Computed values

| crystal | space group | functional | remark | result | experiment |
|---|---|---|---|---|---|
| Sc6Sb2As3Te | C2/m | r2SCAN | - | calculated band gap 0.00 eV | - |
| tetragonal FeAl2S4 (iron thioaluminate) | I-4, no. 82 | HSE06 | - | calculated band gap 3.09 eV | - |
| NiIrGe2 | Pmn21 | r2SCAN | - | ⟨q_Bader⟩(Ni) -0.03 e; ⟨q_Bader⟩(Ir) -0.79 e; ⟨q_Bader⟩(Ge) 0.41 e | - |
| tetragonal Ba2CuO2Se | P4/mmm, no. 123 | r2SCAN | - | net spin moment 0.00 μ_B/atom | - |
| monoclinic Li3Mg2NpS6 | C2/m, no. 12 | r2SCAN | - | hole eff. mass (a direction) 2.9 m0; b-axis hole effective mass 17 m0; hole effective mass m_h* normal to the (001) plane 25 m0 | - |
| C13H12N2O3 | P-1 | r2SCAN+rVV10 | - | C44 8.6 GPa; C55 9.6 GPa; C66 8.4 GPa; C14 -1.0 GPa; C15 2.2 GPa; C16 1.6 GPa | - |
| orthorhombic FrO6SbU | Imma, no. 74 | r2SCAN | - | hole eff. mass (a direction) 1.3 m0; b-axis hole effective mass 1.9 m0; m_h* (∥ c) 2.1 m0 | - |
| orthorhombic NiPd2Pt2Ti | Pmc21, no. 26 | r2SCAN | - | electronic density of states at the Fermi level N(E_F) 0.55 per eV per atom | - |
| monoclinic BaErFe4O7 | C2, no. 5 | HSE06 | 4f levels left out | calculated band gap 1.95 eV | - |
| CuPtO4 | I41md | HSE06 | - | calculated band gap 0.00 eV | - |
| monoclinic Ca3Fe6O16Sn2 | Pm, no. 6 | r2SCAN+U | - | O 2p electron count per atom (filled states) 5.2; occupied O 2p band center relative to the valence band maximum -3.15 eV | - |
| TbCoSi2 | Cmcm | r2SCAN | - | C11 203 GPa; C12 90.9 GPa; C13 69.3 GPa; C22 233 GPa; C23 112 GPa; C33 237 GPa | - |
| C12H13CsO9 | P-1 | r2SCAN+rVV10 | - | H–O nearest-neighbor distance 0.97 Å; H–C nearest-neighbor distance 1.08 Å; C–O nearest-neighbor distance 1.22 Å; Cs–O nearest-neighbor distance 2.90 Å | - |
| Gd2Pd2Pb | P4/mbm | r2SCAN | - | V/N 22.9 Å3/atom | volume 22.54 Å³/atom (diffraction) |
| tetragonal CaMg9Rh2 | I41/amd, no. 141 | r2SCAN | - | unscreened Drude ħω_p 3.40 eV; minimum unscreened ħω_p over polarizations 3.21 eV; lowest volume plasmon energy E_p 10.84 eV; quasi-static Q_LSPR (−ε_1/ε_2) at 633 nm 0.83; solar absorptance of an opaque sample 26 %; luminous transmittance of a 10 nm thick film 29 % | - |
| C11H21N2O5P | P21 | r2SCAN with spin–orbit coupling | - | valence-band spin splitting 0.00 meV; magnitude of the conduction-band spin splitting 0.00 meV | - |
| orthorhombic Ag2In5Sr | Immm, no. 71 | r2SCAN | - | C44 19.3 GPa; C55 20.4 GPa; C66 24.4 GPa | - |
| WNiIr2 | Pmmm | r2SCAN | - | free-carrier plasma frequency 5.50 eV; root mean square (RMS) electron velocity on the Fermi surface 4.30 ×10⁵ m/s; ρλ 7.70 ×10⁻¹⁶ Ω m²; min. plasma freq. 4.07 eV; largest intraband plasma frequency 7.09 eV; ρλ along the most favorable axis 4.82 ×10⁻¹⁶ Ω m² | - |
| Y3Cu2Au | P4/mmm | r2SCAN | - | bulk modulus 81 GPa | - |
| cubic Cr4CuSe8 | F-43m, no. 216 | r2SCAN | - | Cu 3d electron count per atom (filled states) 9.6; normalized first moment of the occupied Cu 3d projected density of states about E_F -2.34 eV; Cr 3d electron count per atom (filled states) 4.8; normalized first moment of the occupied Cr 3d projected density of states about E_F -1.94 eV; Se 4p electron count per atom (filled states) 4.5; normalized first moment of the occupied Se 4p projected density of states about E_F -2.69 eV | - |
| hcp praseodymium | - | r2SCAN | - | closest Pr–Pr contact distance 3.74 Å | - |
| orthorhombic ordered Sr0.5Ca0.5Mg2Pt | Amm2, no. 38 | r2SCAN | - | ⟨q_Bader⟩(Sr) 1.27 e; ⟨q_Bader⟩(Ca) 1.35 e; ⟨q_Bader⟩(Mg) 1.08 e; ⟨q_Bader⟩(Pt) -3.47 e | - |
| orthorhombic H3LiMn | Pmmn, no. 59 | r2SCAN | - | net spin moment 0.60 μ_B/atom | - |
| orthorhombic Ag2Se4SiSr | I222, no. 23 | r2SCAN+rVV10 | - | VB1–VB2 splitting 1.70 eV | - |